Simulation summary

At the PBEsol level, Fe2O6SrZr (space group P4/mmm, tetragonal) (12 GPa) shows a total magnetic moment per atom of 0.32 μB/atom.
According to PBE+U, B4C2Gd2Rh9 (space group P6/mmm, hexagonal) has a total magnetic moment per atom of 0.82 μB/atom.
According to r²SCAN+rVV10, MnFe3Pt2Pd2 (space group Pmmm) has a total magnetic moment per atom of 1.86 μB/atom.
At the PBEsol level, Fe6NbSi6 (space group P6/mmm, hexagonal) (at the lattice parameters of NbFe6Ge6) shows a total magnetic moment per atom of 0.60 μB/atom.
According to r2SCAN, L21 Co2CrSi has a total magnetic moment per atom of 1.00 μB/atom.
According to PBEsol, HfMoO8V2 (space group Cmmm, orthorhombic) has a total magnetic moment per atom of 0.33 μB/atom.
At the PBE level, Ni3Pd (space group Cmmm, orthorhombic) (biaxially strained by -1.2% in the (100) plane) shows a total magnetic moment per atom of 0.57 μB/atom. In experiments on unstrained Ni0.75Pd0.25 (alloy, Fm-3m), the saturation moment per atom is 0.59 μB.
At the revPBE level, Mn6Co2CN (space group P4/mmm) (on the lattice of Mn6Hg2CN) shows a total magnetic moment per atom of 2.27 μB/atom.
At the PBEsol level, K2MoCl6 (space group Fm-3m) (+2.25% biaxial strain in the (111) plane) shows a total magnetic moment per atom of 0.22 μB/atom.
At the PBE level, NiBN2 (space group P-6m2) (on the lattice of FeBN2) shows a total magnetic moment per atom of 0.00 μB/atom.
At the r2SCAN level, MgNi2O4 (space group I41/amd, tetragonal) shows a total magnetic moment per atom of 0.29 μB/atom.
At the LDA level, AlAs2I2V (space group Amm2, orthorhombic) shows a total magnetic moment per atom of 0.00 μB/atom.
According to PBE, Cr2MgTe4 (space group Fd-3m, cubic) (5 GPa) has a total magnetic moment per atom of 0.86 μB/atom.
According to r2SCAN, B4Cr4FeMn (space group P4/m, tetragonal) (at the lattice parameters of Mo4MnFeB4) has a total magnetic moment per atom of 0.76 μB/atom.
According to PBEsol, Hf3O8V (space group C2/m, monoclinic) has a total magnetic moment per atom of 0.08 μB/atom.
According to r2SCAN, Co2F9MgRb3 (space group P4/mmm, tetragonal) has a total magnetic moment per atom of 0.00 μB/atom.